Calculated properties

Q: What does DFT-r2SCAN give for Ti4CuAl5 (P4/mmm)?
A: The theoretical energy band gap is 0.0 eV.

Q: What does HSE06+D3(BJ) give for NbS<sub>2</sub> (#194) (-1% uniaxial strain parallel to [11-20])?
A: The theoretical energy band gap is 0.0 eV.
Experimentally, unstrained NbS2 (phase not stated) has a band gap of 0 eV (a metal, no gap).

Task: estimate the DFT-HSE06 result for Ag<sub>4</sub>Mg<sub>2</sub>Sr (#139).
Answer: theoretical energy band gap 0.0 eV

Task: estimate the HISS result for CdMgTe<sub>2</sub> (#123).
Answer: theoretical energy band gap 0.0 eV

Task: estimate the PBEsol+DMFT result for Ni<sub>7</sub>Pt (#65) (under biaxial strain of +1.6% in the (001) plane).
Answer: theoretical energy band gap 0.0 eV

Q: What does DFT-r2SCAN give for Cd<sub>2</sub>VZn (#123)?
A: The theoretical energy band gap is 0.0 eV.

Q: What does DFT (LDA) give for KO<sub>3</sub>Ru (#14) (under biaxial strain of +1% in the (001) plane)?
A: The theoretical energy band gap is 0.0 eV.

Q: What does DFT-HSE06 give for HgP<sub>4</sub>Sc<sub>4</sub>Te (#160)?
A: The theoretical energy band gap is 0.0 eV.

Task: estimate the MS2 result for Pt<sub>2</sub>TiY (#123) (cell parameters taken from YHfPt<sub>2</sub>).
Answer: theoretical energy band gap 0.0 eV

Q: What does DFT (LDA) give for CuNi (#156) (P = 4 GPa)?
A: The theoretical energy band gap is 0.0 eV.

Task: estimate the DFT-PBEsol result for Ag<sub>2</sub>Au<sub>3</sub>Zn (#65).
Answer: theoretical energy band gap 0.0 eV

Task: estimate the DFT-r2SCAN result for MnS<sub>3</sub>Se<sub>3</sub>Sn<sub>2</sub> (#8) (under biaxial strain of +1.5% in the (001) plane).
Answer: theoretical energy band gap 0.3 eV

Task: estimate the vdW-DF result for Na2ZnSiSe4 (I-4) (at 2 GPa).
Answer: theoretical energy band gap 2.6 eV

Task: estimate the DFT-PBEsol result for CrAu4 (I4/m).
Answer: theoretical energy band gap 0.0 eV

Task: estimate the DFT-HSE06 result for FeSc<sub>2</sub>Ta (#44).
Answer: theoretical energy band gap 0.0 eV

Task: estimate the HLE17 result for SSe<sub>2</sub>TeW<sub>2</sub> (#156) (under biaxial strain of +1.6% in the (0001) plane).
Answer: theoretical energy band gap 0.4 eV

Task: estimate the DFT-HSE06 result for ZnGeTe2 (P4/mmm).
Answer: theoretical energy band gap 0.0 eV

Q: What does DFT-r2SCAN give for KNaBeGeCl6 (R3) (-2% biaxial strain in the (0001) plane)?
A: The theoretical energy band gap is 4.7 eV.

Task: estimate the DFT-HSE06 result for Zr5TiGa2C2 (Amm2).
Answer: theoretical energy band gap 0.0 eV

Task: estimate the sX-LDA result for C<sub>14</sub>H<sub>24</sub>Ge<sub>2</sub> (#12) (P = 1 GPa).
Answer: theoretical energy band gap 5.1 eV

Task: estimate the rev-vdW-DF2 result for Mo2ReS4Se2 (Cm, No. 8) (under an applied pressure of 2 GPa).
Answer: theoretical energy band gap 0.0 eV

Q: What does mTASK give for IKNiO<sub>6</sub> (#149) (+2.4% uniaxial strain parallel to [0001])?
A: The theoretical energy band gap is 2.1 eV.

Q: What does DFT-PBEsol give for AgGaSe<sub>2</sub> (#43)?
A: The theoretical energy band gap is 0.2 eV.
When AgGaSe2 (I-42d) is measured, the band gap is 1.77 eV (optical transmission edge).

Q: What does MS1 give for Cs<sub>2</sub>Te<sub>5</sub> (#12)?
A: The theoretical energy band gap is 0.8 eV.